First-principles data

CsCl-type CsBr (Pm-3m, #221), structure from r2SCAN with the rVV10 vdW correction by r2SCAN+rVV10 with independent particles and HSE06's gap, where absorption reaches 1 per μm => calculated optical gap 5.79 eV; vs experiment: band gap 7.3 eV
vacancy-ordered double perovskite Cs2TeBr6 (Fm-3m, #225), structure from r2SCAN with the rVV10 vdW correction by r2SCAN+rVV10 with independent particles and HSE06's gap, where absorption reaches 1 per μm (remark: by direct transitions alone, 0.30 eV above the indirect gap) => calculated optical gap 2.81 eV; vs experiment: optical gap 2.68 eV (powder, UV-visible absorption)
monoclinic TlGaSe2 (C2/c), on the r2SCAN+rVV10 structure by r2SCAN+rVV10 with independent particles and HSE06's gap, where absorption reaches 1 per μm (remark: by direct transitions alone, 0.43 eV above the indirect gap) => calculated optical gap 2.24 eV; vs experiment: band gap 1.93 eV
omeiite (OsAs2) (Pnnm, #58), using the r²SCAN-relaxed structure by G0W0 and the Wannier-Mott model, for the lowest exciton, which may be dark or indirect (remark: estimated for the indirect exciton, with the direct one at 1.23 eV, and with the binding by the Wannier–Mott model) => calculated optical gap 0.96 eV; vs experiment: optical gap 0.9 eV (at 300 K, by optical reflection, on a polycrystal)
CsAg5Te3 (P42/mnm, #136), structure from r2SCAN with the rVV10 vdW correction by r2SCAN+rVV10 with independent particles and HSE06's gap, where absorption reaches 1 per μm => calculated optical gap 0.79 eV
chalcostibite CuSbS2 (Pnma, #62), structure from r2SCAN with the rVV10 vdW correction by r2SCAN+rVV10 with independent particles and HSE06's gap, where absorption reaches 1 per μm (remark: by direct transitions alone, 0.11 eV above the indirect gap) => calculated optical gap 1.73 eV; vs experiment: optical gap 1.4 eV (taken as an indirect edge, at an unstated temperature, by diffuse reflectance, on a powder)
spinel ZnFe2O4 (Fd-3m, #227), at the r2SCAN+U geometry by r2SCAN+U with independent particles and HSE06's gap, where absorption reaches 1 per μm => calculated optical gap 3.08 eV; vs experiment: band gap 1.9 eV (approximate value)
scheelite-type BaWO4 (I41/a, #88), using the r²SCAN-relaxed structure by G0W0 and the Bethe-Salpeter equation, for the lowest exciton, which may be dark or indirect => calculated optical gap 5.23 eV
Ga4SnSe7 (Pc, #7), structure from r2SCAN with the rVV10 vdW correction by r2SCAN+rVV10 with independent particles and HSE06's gap, where absorption reaches 1 per μm (remark: by direct transitions alone, 0.18 eV above the indirect gap) => calculated optical gap 2.79 eV; vs experiment: band gap 2.55 eV (monoclinic, single crystal)
chalcopyrite CdSiAs2 (I-42d, #122), using the r²SCAN-relaxed structure by r2SCAN with independent particles and G0W0's gap, where absorption reaches 1 per μm => calculated optical gap 1.74 eV; vs experiment: band gap 1.6 eV
Ba6Al4(B6O13)(B6O14)(BO3)2 (P-1, #2), using the r²SCAN-relaxed structure by r2SCAN with independent particles and HSE06's gap, where absorption reaches 1 per μm => calculated optical gap 7.39 eV
rock-salt PbTe, structure from r2SCAN with the rVV10 vdW correction by r2SCAN+rVV10 with independent particles and G0W0's gap, where absorption reaches 1 per μm => calculated optical gap 1.46 eV; vs experiment: band gap 0.31 eV (cubic, 298 K)